Mn2CoNiAs2 (R3m, #160), under 6 GPa / SevenNet-0 (machine-learned potential) / volume: 13 Å³ per atom
zinc-blende aluminum phosphide / GGA-PBEsol / volume: 20 Å³ per atom
CoNi2Al2 (I4/mmm, #139) / MACE-MPA-0 (machine-learned potential) / elastic constant C44: 117.5 GPa / Poisson's ratio (Hill average): 0.301 / longitudinal speed of sound in a polycrystal: 6.350 km/s / transverse speed of sound in a polycrystal: 3.390 km/s / elastic Debye temperature: 498.2 K
low-temperature 4H-strontium manganite / HSE03 (remark: not the ground state) / calculated band gap: 2.6 eV [experiment: SrMnO3 (4H hexagonal perovskite, P63/mmc): band gap 2.5 eV (film, UV-Vis transmission)]
GaAlSb2 (Cm, #8) / PET-MAD-S 1.6 (machine-learned potential) / formation energy: -0.2 eV per atom
CdZn3SeTe3 (P3m1, #156) / r²SCAN / bulk modulus: 49 GPa
dicopper tin trisulfide (Cu2SnS3) (Cm, #8), [100] axis strained uniaxially by +2% / r²SCAN / longest distance from S to its first shell of neighbours: 2.532 Å / mean transverse strain: -0.714 %
W2SSe3 (P2/m, #10), (001) biaxial strain, ε = +1% / GFN1-xTB (tight binding) / energy relative to the unstrained cell: 2.355 meV/atom / mean in-plane stress, positive in tension: 2.024 GPa
W4Mo (C2/m, #12) / BLYP / density of states within about 0.2 eV of the Fermi level: 0.543 states/eV per atom
In2NP (P3m1, #156), (10-10) biaxial strain, ε = +1.6% / LDA / volume: 20 Å³ per atom
YOs4Sb12 (Im-3, #204) / PET-OMAD-S (machine-learned potential) / longitudinal speed of sound in a polycrystal: 4.035 km/s / transverse speed of sound in a polycrystal: 2.146 km/s / elastic Debye temperature: 248.7 K
WGeSi (Cm, #8) / LDA / density of states within about 0.2 eV of the Fermi level: 0.152 states/eV per atom